Calculated properties

With PBEsol, we obtain for Cu2In2S3Te [C2] (+2.4% shear strain between [100] and [010]) (remark: doubtful: the gap is so narrow that the bands may be crossed or inverted) a calculated energy band gap of 0.0 eV.
With PET-OMat-S (machine-learned potential), we obtain for BaPtAl2 [R-3m] a formation energy per atom of -0.7 eV per atom.
With HLE17, we obtain for SrPbSn2O6 [R3] a CBM effective mass of 0.69 mₑ.
Calculations on zinc-blende mercuric telluride with WC yield a mean atomic volume of 34 Å³/atom. In the lab, it shows a volume of 33.85 Å³/atom (diffraction).
With HSE06, we obtain for Y2ZrTaAs2 [Immm] a calculated energy band gap of 0.0 eV.
With r²SCAN, we obtain for CaFeCoSi2 [I-4m2] an electronic density of states near the Fermi level (within about 0.4 eV) of 0.583 states/eV per atom, a largest normal-mode wavenumber at the simulation cell's Brillouin-zone center of 425.5 cm^-1 and a mixing enthalpy with respect to I4/mmm CaFe2Si2 and I4/mmm CaCo2Si2 of 36.85 meV/atom.
With PBEsol on HSE06 bands+SOC, we obtain for MgZnSeTe [R3m] (biaxially strained by -0.8% in the (0001) plane) a μn (directional avg., T = 300 K) of 575.7 cm²/(V s), an electron mobility (strain-plane average, 300 K) of 570.9 cm²/(V s), an out-of-plane electron mobility at 300 K under in-plane strain of 585.2 cm²/(V s), a μh (300 K, directional average) of 112.7 cm²/(V s), an average hole mobility in the strained plane at 300 K of 163.2 cm²/(V s) and a component of the hole mobility tensor normal to the strained plane at 300 K of 11.78 cm²/(V s).
With SevenNet-l3i5 (machine-learned potential), we obtain for Y2CrN [R-3m] ((0001) biaxial strain, ε∥ = +3%, ε⊥ = 0) (remark: without LO-TO splitting) a highest optical phonon frequency at Γ of 244 cm^-1.
With r²SCAN, we obtain for Zr3Ta2AlC2 [P3m1] a mean atomic volume of 17 Å³/atom.
With PET-OMat-S+D3(BJ) (machine-learned potential), we obtain for barium aluminum niobate [Fm-3m] (+2.4% uniaxial strain parallel to [111]) a strain energy per atom of 6.632 meV/atom and a tension-positive uniaxial stress of 6.808 GPa.
Calculations on Ta5Mo3 [Cmmm] with SevenNet-0 (machine-learned potential) yield a bulk modulus of 216 GPa.
With HSE06, we obtain for Hf3MoC4 [Cmmm] a θD^el of 607.9 K.
Calculations on Na2LiTlI4 [Cmmm] with r²SCAN yield a calculated min. direct gap of 3.739 eV.
Calculations on Ba2ZnTe2F2 [P-4m2] with PBE0 (remark: without LO-TO splitting) yield a highest optical phonon frequency at Γ of 257 cm^-1.
Calculations on CrHfAs2 [P-3m1] (biaxially strained by +1% in the (0001) plane) with LDA yield an electronic density of states near the Fermi level (within about 0.4 eV) of 0.561 states/eV per atom and a highest spin moment of any atom of 2.641 μ_B.
Calculations on CsRb2TlCl6 [R3] with SG4 yield a CBM effective mass of 1.10 mₑ.
Calculations on Y3GaSe2 [Immm] (biaxially strained by +1% in the (001) plane) with HSE06 yield a calculated energy band gap of 0.0 eV.
With HSE06, we obtain for aluminum thiophosphate [I-4] (biaxially strained by +0.5% in the (001) plane) a calculated energy band gap of 3.6 eV.
Calculations on Pb2Ga2O5 [Ima2] with PBEsol yield a formation energy per atom of -1.5 eV per atom.
Calculations on Rh2CdHg3 [Cmmm] with MS0 yield a formation energy per atom of 0.1 eV per atom.
Calculations on Ti3N2 [R-3c] (on the lattice of Zr3N2) with r²SCAN yield an average nearest-neighbor distance of 2.269 Å and an average nearest-neighbor distance at the 4-coordinate Ti site of 2.276 Å.
With PBEsol, we obtain for CoAlSb [F-43m] an elastic stiffness c44 of 61.36 GPa, a Poisson's ratio (Hill) of 0.301, a speed of sound (longitudinal, polycrystalline) of 5.533 km s⁻¹, a transverse wave speed cT in a polycrystalline solid of 2.950 km s⁻¹ and a θD^el of 385.9 K.
With HSE06, we obtain for LaAgSi [I4_1md] (biaxially strained by +1.2% in the (001) plane) a calculated energy band gap of 0.0 eV.
With r²SCAN, we obtain for Co2FePb [Fm-3m] a crystallographic density Dx of 11.28 g/cm^3, an average nearest-neighbor distance of 2.631 Å, a unit-cell parameter a of 6.075 Å and an average nearest-neighbor distance at the 8-coordinate Pb site of 2.631 Å.
With PBEsol, we obtain for NbWMo2Si8 [Pmmm] a lowest zone-centre optic mode frequency (negative when imaginary) of 156.7 cm^-1, an electron-phonon coupling parameter of 0.207 and a mean free path of electrons at 300 K of 11.26 nm.
Calculations on MnW3B8 [Fmmm] with r²SCAN (remark: not the ground state) yield a mean separation ⟨d⟩ between tungsten and its 12 closest neighbors of 2.396 Å.
With HSEsol, we obtain for MgRh2Zn [Fm-3m] an electronic density of states near the Fermi level (within about 0.2 eV) of 0.393 states/eV per atom and an avg. Fermi velocity vF of 8.904 10⁵ m/s.
With MACE-MPA-0 (machine-learned potential), we obtain for MgScGa2 [P4/mmm] (remark: without LO-TO splitting) a highest optical phonon frequency at Γ of 267 cm^-1.
With revTPSS, we obtain for PbMgSnSe3 [Imm2] a mean atomic volume of 26 Å³/atom.
With LDA, we obtain for LiZrIn6 [P4/mmm] a calculated energy band gap of 0.0 eV.
Calculations on LaTlSe2 [R-3m] with PBEsol yield an orientationally averaged electronic relative permittivity εr,∞ of 8.143, a static refractive index n(0) averaged over directions of 2.854 and a signed birefringence (nε − nω) of 0.016.
Calculations on 2H-tantalum(IV) sulfide [P6_3/mmc] (biaxially strained by +3% in the (0001) plane) with MS1 yield an electronic density of states near the Fermi level (within about 0.2 eV) of 0.861 states/eV per atom.